Computed values

At the GGA-PBE level, HfW2TiO8 in Pmmm, No. 47 shows a heat of formation of -2.41 eV atom⁻¹. According to PBE+D3(BJ), AuGaGeSe4 in I-4, No. 82 (remark: doubtful: it includes the strain energy of another functional's geometry) has a heat of formation of -0.28 eV atom⁻¹. At the GGA-PBE level, ZrMoS4 in Pmmn, No. 59 (remark: doubtful: it includes the strain energy of another functional's geometry) shows a heat of formation of -0.98 eV atom⁻¹. At the r²SCAN level, Fe3Co3PdPt2Ni3 in Pm, No. 6 (remark: doubtful: it includes the strain energy of another functional's geometry) shows a heat of formation of -0.08 eV atom⁻¹. At the SevenNet-l3i5 (machine-learned potential) level, AlScO3 in C2/m, No. 12 shows a heat of formation of -3.17 eV atom⁻¹. According to PET-OMat-S (machine-learned potential), Mn3Fe2Pt3Ni4 in Pm (remark: not the ground state) has a heat of formation of -0.15 eV atom⁻¹. At the SevenNet-l3i5 (machine-learned potential) level, boron nitride (BN) in F-43m, No. 216 shows a heat of formation of -1.24 eV atom⁻¹. When it is measured, the formation enthalpy is -266.8 kJ/mol (cubic (c-BN), 298 K, fluorine combustion calorimetry). At the BLYP level, ordered Na1.5Li1.5Sb in P3m1, No. 156 (remark: doubtful: it includes the strain energy of another functional's geometry) shows a heat of formation of -0.58 eV atom⁻¹. At the DFT-LDA level, GeTiO3 in R-3 (remark: doubtful: it includes the strain energy of another functional's geometry) shows a heat of formation of -2.55 eV atom⁻¹. At the GGA-PBEsol level, In2GeSiO7 in Cm, No. 8 shows a heat of formation of -2.03 eV atom⁻¹. According to LAK, ZrSiS in P4/nmm (remark: doubtful: it includes the strain energy of another functional's geometry) has a heat of formation of -1.24 eV atom⁻¹. At the MACE-MPA-0 (machine-learned potential) level, hexagonal zinc metatitanate shows a heat of formation of -2.53 eV atom⁻¹. Measurements on ZnTiO3 (R-3) find a formation enthalpy of -309.1 kcal/mol (298 K). According to MACE-MPA-0 (machine-learned potential), NiAs-type PtSn in P63/mmc, No. 194 has a heat of formation of -0.59 eV atom⁻¹. Experiment gives PtSn (P63/mmc) a formation enthalpy of -117.2 kJ/mol (298 K, direct calorimetry). According to GGA-PBEsol, TiWRu2 in P4/mmm, No. 123 has a heat of formation of -0.27 eV atom⁻¹. At the PET-OMat-S (machine-learned potential) level, 1T-NiTe2 in P-3m1 shows a heat of formation of -0.24 eV atom⁻¹. In experiments on it, the formation enthalpy is -21 kcal/mol (298 K). According to PET-OMat-S (machine-learned potential), LaFe2Ge2 in I4/mmm, No. 139 has a heat of formation of -0.46 eV atom⁻¹.